First-principles data

When Cu5Si (Cmmm) is calculated with SevenNet-0 (machine-learned potential), the ΔE$_{f}$ is 0.0 eV per atom.
We ran HSE on anatase-type zirconia (I4$_{1}$/amd) (at 12 GPa) and found that its cell volume per atom is 13 A^3/atom. As measured, ZrO2 (P21/c) at ambient pressure has a volume of 11.70 Å³/atom (diffraction).
When rock-salt indium monotelluride (strained +1.5% in shear between [001] and [110]) is calculated with WC, the DOS within ~0.2 eV of E$_{F}$ is 0.487 states/eV per atom and the average Fermi velocity is 9.621 10⁵ m/s.
When YScZnIn (F$\bar{4}$3m) is calculated with r²SCAN (remark: doubtful), the electron-phonon interaction constant lambda is 0.256.
When Y$_{2}$W$_{2}$O$_{9}$ (P$\bar{1}$) is calculated with GGA-PBEsol, the a is 6.623 angstrom, the unit-cell parameter b is 6.969 angstrom, the c-axis length is 7.293 angstrom, the ρ is 7.258 g cm⁻³ and the ⟨d$_{NN}$⟩ is 1.915 angstrom.
We ran r²SCAN on BeCd$_{2}$Zn$_{3}$Te$_{6}$ (P3m1) and found that its lowest zone-centre optic mode frequency (negative when imaginary) is 21.91 1/cm.
We ran r²SCAN on Mg$_{6}$SnAl (P4/mmm) (constrained to the Mg$_{6}$GaAl lattice) and found that its ⟨d$_{NN}$⟩ is 3.031 angstrom and its average Sn-site bond length (12 nearest neighbors) is 3.098 angstrom.
We ran mBEEF on TiV$_{2}$Ru (F$\bar{4}$3m) (at 6 GPa) and found that its DOS within ~0.2 eV of E$_{F}$ is 1.103 states/eV per atom and its average Fermi velocity is 3.950 10⁵ m/s.
When BaAg$_{2}$GeSSe$_{3}$ (P1) (-2% uniaxial deformation along [100]) is calculated with GGA-PBEsol, the cell volume per atom is 25 A^3/atom.
When Ba$_{2}$LuSbO$_{6}$ (Fm$\bar{3}$m) is calculated with GGA-PBEsol, the mean high-frequency relative permittivity is 4.433, the polarization-averaged long-wavelength refractive index is 2.105 and the birefringence (n$_{e}$ − n$_{o}$) is 0.000.
When Ba5SSe4 (Immm) (+2.4% uniaxial strain along [010], other dimensions held) is calculated with LDA, the E(ε) − E(0) is 6.310 meV atom⁻¹ and the applied uniaxial stress (σ > 0 for tension) is 2.393 GPa.
We ran HSE06+D3 on Al$_{2}$SeSCl$_{2}$ (P$\bar{1}$) and found that its average nearest-neighbor distance around Se (CN = 3) is 2.426 angstrom.
When phosphonium bromide (P4/nmm) (strained +3% in shear between [100] and [001]) is calculated with MACE-MPA-0+D3(BJ) (machine-learned potential) (remark: without LO-TO splitting), the highest optical phonon frequency at Γ is 2316 1/cm.
We ran r²SCAN+SOC on ordered Nb$_{0.5}$Ta$_{1.5}$Si (Fmm2) and found that its calculated E$_{gap}$ is 0.0 eV.
When magnesium niobate (C2/m) is calculated with GGA-PBEsol, the cell volume per atom is 12 A^3/atom. When MgNb2O6 (Pbcn) is measured, the volume is 11.31 Å³/atom (diffraction).
When MgLa$_{2}$SnO$_{6}$ (R$\bar{3}$) is calculated with SOGGA, the lowest zone-centre optic mode frequency (negative when imaginary) is -53.75 1/cm.
When BaPtZn$_{2}$Ga (I4mm) is calculated with r²SCAN, the cell volume per atom is 21 A^3/atom.
When lead diselenide (I4/mcm) (at 1 GPa) is calculated with r²SCAN, the cell volume per atom is 27 A^3/atom.
We ran r²SCAN+D3(BJ) on BiAsSe3 (R3m) (at 2 GPa) and found that its lowest zone-centre optic mode frequency (negative when imaginary) is 44.28 1/cm.
When LaBiO$_{2}$Se (P2$_{1}$/m) is calculated with r²SCAN+D4, the ΔE$_{f}$ is -2.2 eV per atom.
When LiZrSe2 (P-3m1) (+1.5% uniaxial strain along [0001]) is calculated with MACE-MPA-0 (machine-learned potential), the cell volume per atom is 21 A^3/atom.
When HfTiMnPd (P4mm) is calculated with HSE, the bulk modulus B$_{0}$ is 173 GPa.
We ran GGA-PBEsol on NaNCO (Cmcm) and found that its lowest zone-centre optic mode frequency (negative when imaginary) is 80.86 1/cm, its mean high-frequency relative permittivity is 2.379 and its polarization-averaged long-wavelength refractive index is 1.542.
We ran r²SCAN on ScCu4In (F-43m) (+2.4% uniaxial strain along [001]) (remark: without LO-TO splitting) and found that its highest optical phonon frequency at Γ is 299 1/cm.
When Ru$_{3}$As$_{7}$P$_{5}$ (P1) (under uniaxial strain of +3% in the [010] direction, other dimensions fixed) is calculated with GGA-PBEsol, the lowest zone-centre optic mode frequency (negative when imaginary) is 115.4 1/cm.
When Sr$_{5}$ZnO$_{6}$ (C2/m) is calculated with r²SCAN+D3(BJ)-ATM (remark: doubtful), the m$_{h}$* (harmonic average over directions) is 0.955 mₑ.
We ran PET-OMAD-S (machine-learned potential) on BaPdZn$_{2}$ (R$\bar{3}$m) and found that its lowest zone-centre optic mode frequency (negative when imaginary) is 58.92 1/cm.
We ran GGA-PBEsol on MgZn$_{2}$Se$_{3}$ (P3m1) and found that its ΔE$_{f}$ is -0.8 eV per atom.
We ran LDA on tungsten triselenide (Imma) and found that its cell volume per atom is 22 A^3/atom.
We ran HSE on Ca2MgGa3 (R-3m) (on the lattice of Ca2MgAl3) and found that its DOS within ~0.2 eV of E$_{F}$ is 0.430 states/eV per atom.
When RhIrAl$_{2}$ (Fm$\bar{3}$m) is calculated with BEEF-vdW, the cell volume per atom is 14 A^3/atom.
We ran HSE on ScCo2Sn (Fm-3m) (+1.5% biaxial strain in the (001) plane) (remark: doubtful) and found that its E(ε) − E(0) is 3.772 meV atom⁻¹ and its average in-plane stress (σ$_{xx}$ + σ$_{yy}$)/2 (tensile > 0) is 2.344 GPa.